First-principles data

monoclinic C2F6S in P21/m; PBEsol+D3(BJ); computed band gap: 4.54 eV
ScBiO4 in C2/c; evGW@r2SCAN; computed band gap: 2.88 eV
hexagonal Fe3InSn2 in P6/mmm; HSE12s (remark: not the ground state); computed band gap: 0.00 eV
orthorhombic FeC2 in Immm; hybrid DFT (HSE06); computed band gap: 0.00 eV
monoclinic MgZn4Se3Te2 in Cm; PBEsol+D3; computed band gap: 1.29 eV
cubic Ca6SnPbNF in F-43m; DFT (LDA) (remark: doubtful: the gap is so narrow that the bands may be crossed or inverted); computed band gap: 0.09 eV
hexagonal LaAuSb in P63mc; DFT (LDA); computed band gap: 0.00 eV
orthorhombic ZnCd4SSe4 in Imm2, sheared by +3% between the [100] and [010] axes; hybrid DFT (HSE06); computed band gap: 1.60 eV
tetragonal Ca4HgO5 in I4/m; OFR2; computed band gap: 1.22 eV
monoclinic Na2N2C2SO in Pm; DD-r2SCANH; computed band gap: 6.98 eV
orthorhombic Zn2Cd3SSe4 in Imm2, biaxial ε_∥ = +0.75%, (001) plane; M06 (remark: doubtful: the k-mesh, or the interpolation on it, may be too coarse); computed band gap: 2.20 eV
Cd3ZnS3Te in R3m; TASK; computed band gap: 2.17 eV
trigonal MgLaCu2Zn2 in P-3m1, lattice parameters set to MgLaAu2Zn2 values; DFT (PBEsol); computed band gap: 0.00 eV
orthorhombic Au2SiS3 in Cmc21; DD-RSH-CAM; computed band gap: 2.96 eV
rhombohedral MgNi in R-3m; hybrid DFT (HSE06); computed band gap: 0.00 eV
Y2ZnGeN4 in I-4, on the lattice of Sc2ZnGeN4; B1WC; computed band gap: 3.64 eV
rhombohedral In2Ga5P6Sb in R3m; hybrid DFT (HSE06); computed band gap: 0.64 eV
PtAl3 in P21/m; hybrid DFT (HSE06); computed band gap: 0.00 eV
orthorhombic CdPb2S3 in Immm; optPBE-vdW; computed band gap: 0.63 eV
tetragonal Cd2SeTe in P-4m2; hybrid DFT (HSE06); computed band gap: 1.32 eV
tetragonal CuAl7 in P4/mmm; DFT (r2SCAN); computed band gap: 0.00 eV
cubic HfNiCuIn in F-43m, biaxial ε_∥ = -1%, (001) plane; MS0; computed band gap: 0.00 eV
KClF6 in R-3, +0.75% uniaxial strain along [11-20]; DFT (r2SCAN); computed band gap: 3.56 eV
monoclinic CaC2N2Se2 in C2/c, +2.4% uniaxial strain parallel to [010]; PBEsol+D3(BJ); computed band gap: 2.93 eV
tetragonal Ba4SrO5 in I4/m; hybrid DFT (HSE06); computed band gap: 3.49 eV
rhombohedral TiTa3Zr2N6 in R32; r2SCAN+SOC; computed band gap: 0.00 eV
rhombohedral SnGeSb2S5 in R3m; optB88-vdW (remark: doubtful: the gap is so narrow that the bands may be crossed or inverted); computed band gap: 0.08 eV
hexagonal YCu2Zn3 in P6/mmm; hybrid DFT (HSE06); computed band gap: 0.00 eV
monoclinic In5P3As2 in C2; hybrid DFT (HSE06); computed band gap: 0.96 eV [lab value: In5P3As2 (alloy, F-43m): band gap 0.93 eV (film, 4 K, photoluminescence)]
monoclinic GaVO4 in P2/c, lattice parameters set to InVO4 values; DFT (r2SCAN); computed band gap: 1.96 eV
trigonal InGa2N2As in P3m1, ε_biax = +3.6% in the (10-10) plane, all other strains zero; DFT (PBEsol); computed band gap: 0.00 eV
cubic AgCu in Pm-3m; HISS; computed band gap: 0.00 eV